Computed values

Formula  Space group  Case  Functional  Remark  Formation energy [eV per atom]  observed
hexagonal AlB₂  P6/mmm  -  AM05  -  -0.1  formation enthalpy = -67 kJ/mol (hexagonal)
Al6N3P2As  Pm  -  DFT-r2SCAN  -  -0.9  -
hexagonal EuAgAs  P6₃/mmc  -  DFT-r2SCAN  doubtful: it includes the strain energy of another functional's geometry  -0.9  -
Ti2CoRhCu2  C2/m  2 + 2 superlattice  DFT-PBEsol  -  -0.4  -
monoclinic Sb₃TeS  P2/c  superlattice with 2/2 periodicity  SCAN+rVV10  doubtful: it includes the strain energy of another functional's geometry  -0.1  -
tetragonal La₂FeRuAl₆  P4/mmm  superlattice with 2/2 periodicity  DFT-HSE06  doubtful: it includes the strain energy of another functional's geometry  -0.5  -
orthorhombic RuNiPt₄  Amm2  -  DFT-r2SCAN  doubtful  0.0  -
orthorhombic Y₂Cr₂In  Cmmm  -  DFT-HSE06  -  0.6  -
tetragonal Zr₂PtCo₃Ge₄  P-4m2  -  SCAN  doubtful: it includes the strain energy of another functional's geometry  -0.6  -
Mo2Fe3Co2Ni3  Pm  1 + 1 superlattice  DFT-PBEsol  -  0.0  -
tetragonal Ni₂CuAuSn₈  P4/mmm  superlattice with 1/1 periodicity  DFT-r2SCAN  -  0.0  -
AlB2-type VB₂  -  -  DFT-PBEsol  -  -0.8  formation enthalpy = -203.9 kJ/mol, or -0.7044 eV/atom (hexagonal)
wurtzite-derived Mg₂PN₃  -  -  PBEsol+D3(BJ)  doubtful: it includes the strain energy of another functional's geometry  -1.1  -
In2Ga2P2AsSb  C2  3 + 3 superlattice  SevenNet-0 (machine-learned potential)  -  -0.2  -
L12 TiCo₃  -  -  r2SCAN+rVV10  doubtful  -0.2  -
orthorhombic InAu₂Sb  Amm2  -  PET-OMAD-S (machine-learned potential)  -  -0.1  -
monoclinic Ni₂BC  C2/m  superlattice with 2/2 periodicity  RPA@r2SCAN  -  0.2  -
cubic HfAuIn  F-43m  -  DFT-r2SCAN  -  -0.5  -
monoclinic Nb₂Te₂Se  C2/m  -  DFT-r2SCAN  -  -0.7  -
tetragonal Zr₂Co  I4/mmm  -  DFT-PBEsol  -  -0.2  Zr2Co (I4/mcm): formation enthalpy = -79.3 kJ/mol (by direct synthesis calorimetry)
rhombohedral NaCaCl₃  R3c  -  DFT-PBEsol  -  -2.2  -
trigonal TaPtSe₃Te  P3m1  -  rVV10  -  -0.4  -
GaSe  -  sheet  r2SCAN+D3(BJ)  -  -0.6  -
L12 PtCu₃  -  -  DFT-PBEsol  -  -0.1  formation enthalpy = -43.19 kJ/mol (powder, direct synthesis calorimetry)